| formula | symmetry | case | expt. | theory | remark | result |
|---|---|---|---|---|---|---|
| AgF₂ | No. 71 | +1.5% (010) biaxial strain | - | r2SCAN+D3(BJ) | doubtful | length of lattice vector b 4.346 Å; strain along the (010) plane normal -2.175 % |
| SbCl₃ | No. 40 | - | - | rev-vdW-DF2 | doubtful | length of lattice vector b 10.13 Å |
| C₃H₆N₈ | No. 2 | at 2 gigapascals | - | r2SCAN+D3(BJ) | doubtful: two programs disagree under rVV10 | length of lattice vector b 6.835 Å; lattice constant c 7.775 Å |
| C3H6N10O3 | P1 | at 8 GPa | C3H6N10O3 (P1): a = 3.994, b = 6.999, c = 7.979 Å (single crystal, 296 K, single-crystal XRD, on the paper's own axes) | r2SCAN+D3(BJ) | - | length of lattice vector b 6.586 Å; lattice constant c 6.885 Å; crystallographic density Dx 2.311 g/cm3; nearest-neighbor distance averaged over all atoms 1.184 Å; shortest bond length from O to its first coordination sphere 0.994 Å; relative change in volume ΔV/V0 -18.44 % |
| FeC₄O₄ | No. 72 | under uniaxial strain of +2% in the [100] direction | - | r2SCAN+rVV10 | doubtful: two programs disagree under rev-vdW-DF2 | length of lattice vector b 13.55 Å |
| Sr₄Al₅Zn | No. 38 | - | - | DFT-r2SCAN | doubtful: two programs disagree under PBEsol | length of lattice vector b 4.554 Å; average distance from the Zn site to its 3 nearest neighbors 2.603 Å |
| C₂₄H₅₆BiI₉N₄ | No. 2 | - | a = 8.535, b = 10.204, c = 14.076 Å (290 K, X-ray diffraction, on the paper's own axes) | DFT-HSE06 | - | length of lattice vector b 10.65 Å; crystallographic density Dx 2.231 g/cm3; nearest-neighbor distance averaged over all atoms 1.272 Å; shortest bond length from C to its first coordination sphere 1.089 Å; distance from C to its farthest first-shell neighbor 1.098 Å |
| ordered Cd₁.₅Zn₀.₅Ag | No. 65 | - | - | DFT-r2SCAN | doubtful | length of lattice vector b 13.02 Å; lattice constant c 7.943 Å; average distance from the Cd site to its 12 nearest neighbors 2.971 Å |
| C₇H₁₀O₅ | No. 4 | - | - | r2SCAN+D3(BJ) | doubtful: two programs disagree under rVV10 | length of lattice vector b 7.701 Å |
| Pb₄Sn₃S₆Se | No. 8 | - | - | DFT-HSE06 | - | length of lattice vector b 4.189 Å; crystallographic density Dx 6.543 g/cm3; nearest-neighbor distance averaged over all atoms 2.799 Å; conventional unit cell angle β 96.78 deg |
| C2H6Hg | P21/c | at 0.5 GPa | - | r2SCAN+D3(BJ) | doubtful | length of lattice vector b 7.587 Å; lattice constant c 7.135 Å |
| RbGeCl3 | Pmn21 | - | - | DFT-HSE06 | doubtful: two programs disagree under PBEsol | length of lattice vector b 9.708 Å |
| S | No. 14 | at 2 gigapascals | S (P21/c): a = 9.68, b = 7.641, c = 9.409 Å (163 K, X-ray structure analysis, on the paper's own axes) | r2SCAN+D3(BJ) | doubtful | length of lattice vector b 7.479 Å |
| InWN₃ | No. 26 | +2% (001) biaxial strain | - | DFT-PBEsol | - | length of lattice vector b 6.197 Å; lattice constant c 5.563 Å; crystallographic density Dx 9.013 g/cm3; nearest-neighbor distance averaged over all atoms 1.942 Å; shortest bond length from N to its first coordination sphere 1.820 Å; distance from N to its farthest first-shell neighbor 1.978 Å |
| SnO | No. 31 | -1.5% (100) biaxial strain | - | r2SCAN+D3(BJ) | doubtful | length of lattice vector b 5.656 Å; lattice constant c 3.985 Å |
| SiTe | No. 36 | under uniaxial strain of -0.75% in the [001] direction | - | r2SCAN+rVV10 | doubtful: two programs disagree under rev-vdW-DF2 | length of lattice vector b 14.74 Å |
| PdS₂Br₆ | No. 2 | - | - | r2SCAN+rVV10 | - | length of lattice vector b 7.225 Å; lattice constant c 8.624 Å; crystallographic density Dx 4.240 g/cm3; nearest-neighbor distance averaged over all atoms 2.278 Å; shortest bond length from S to its first coordination sphere 2.201 Å; distance from S to its farthest first-shell neighbor 2.302 Å |
| GaB₃N₂P₂ | - | 2D slab, uniaxially strained in-plane by -2%, normal to a shortest lattice vector | - | DFT-HSE06 | - | length of lattice vector b 5.144 Å; nearest-neighbor distance averaged over all atoms 1.610 Å; z_max − z_min of the atomic positions 3.452 Å; shortest bond length from N to its first coordination sphere 1.376 Å; distance from N to its farthest first-shell neighbor 1.415 Å |
| FeB | No. 63 | under uniaxial strain of +1% in the [010] direction | FeB (Cmcm): a = 2.951, b = 7.564, c = 2.953 Å (powder, X-ray diffraction, on the paper's own axes); unstrained FeB (orthorhombic, Pnma): density 6.7 g/cm³ | DFT-PBEsol | - | length of lattice vector b 7.470 Å; lattice constant c 2.941 Å; crystallographic density Dx 7.114 g/cm3; nearest-neighbor distance averaged over all atoms 1.962 Å; shortest bond length from B to its first coordination sphere 1.816 Å; distance from B to its farthest first-shell neighbor 1.816 Å |
| ordered Zn₀.₂₅Hg₀.₇₅P₂ | No. 12 | +0.75% (100) biaxial strain | - | r2SCAN+D3(BJ) | - | length of lattice vector b 6.623 Å; nearest-neighbor distance averaged over all atoms 2.287 Å; shortest bond length from Hg to its first coordination sphere 2.473 Å; distance from Hg to its farthest first-shell neighbor 2.485 Å |
| C₂H₆O₆ | No. 14 | - | b = 3.607 Å (298 K, powder X-ray diffraction, on the paper's own axes) | HSE06+D3 | doubtful: two programs disagree under rVV10 | length of lattice vector b 3.545 Å |
| Ga₃B₃N₄As₂ | No. 38 | - | - | r2SCAN+D3(BJ) | - | length of lattice vector b 3.070 Å; lattice constant c 16.88 Å; crystallographic density Dx 4.422 g/cm3; nearest-neighbor distance averaged over all atoms 1.645 Å |
| CHN₅O₃ | No. 9 | - | a = 7.995, b = 9.14, c = 6.227 Å (single crystal, 173 K, single-crystal X-ray diffraction, on the paper's own axes) | rVV10 | doubtful | length of lattice vector b 8.970 Å |
| Mn₂ZrCSi | No. 63 | ferromagnetically ordered | - | DFT-r2SCAN | doubtful | length of lattice vector b 10.60 Å |